Within r2SCAN, monoclinic NiWO4 (+1% biaxial strain parallel to (010)) is found to have a calculated band gap of 1.65 eV. Measurements on NiWO4 (P2/c) find an optical gap of 3.0 eV (from a Tauc plot that assumes an indirect gap, at room temperature, by optical absorption, on a platelet of compacted powder).

Within HSE06, Pb4SnS3Se2 [I4/mmm, tetragonal] (uniaxial strain ε = -2% along [110]) is found to have a calculated band gap of 0.40 eV.

Sr2CoOsO6 [I4/m, tetragonal] was studied in BEEF-vdW, where its calculated band gap equals 0.00 eV.

Within WC, Al4Zr3C6 [R-3m, rhombohedral] is found to have a calculated band gap of 0.00 eV.

Within optB88-vdW, Hf5Se3S [Cm] is found to have a calculated band gap of 0.00 eV.

Within SCAN, Au2ZnSnS4 [I-42m] is found to have a calculated band gap of 0.00 eV.

TaNb2VN4 [Pmm2, orthorhombic] (+2% biaxial strain parallel to (001)) was studied in optB88-vdW, where its calculated band gap equals 0.00 eV.

HgCl2 [Pnma, orthorhombic] (+3% biaxial strain parallel to (100)) was studied in r2SCAN+D3(BJ), where its calculated band gap equals 3.27 eV. In experiments on unstrained HgCl2 (Pnma), the band gap is 4.4 eV.

Within revTPSS, SnSTe [I212121, orthorhombic] is found to have a calculated band gap of 1.14 eV.

Ir3Ni3Cu [Cm, monoclinic] was studied in HSE06, where its calculated band gap equals 0.00 eV.

Within r2SCAN+D3(BJ), C4H5N2O3P [P21/c, monoclinic] (pressurized to 1 GPa) is found to have a calculated band gap of 2.66 eV.

Sc2GeAt2 [R-3m, rhombohedral] (-3% biaxial strain parallel to (0001)) was studied in OFR2, where its calculated band gap equals 0.00 eV.

orthorhombic Ta3N5 (sheared by +2.25% between the [001] and [010] axes) was studied in HSE06, where its calculated band gap equals 2.22 eV.

HfNbMoS6 [R3, rhombohedral] was studied in HSE06 (remark: not the ground state), where its calculated band gap equals 0.00 eV.

InGa5Al2P2As6 [Fmm2] was studied in HSE06, where its calculated band gap equals 1.64 eV.

Within HSE06, WAl8 [I4/mmm] (-1% biaxial strain in the (001) plane) is found to have a calculated band gap of 0.00 eV.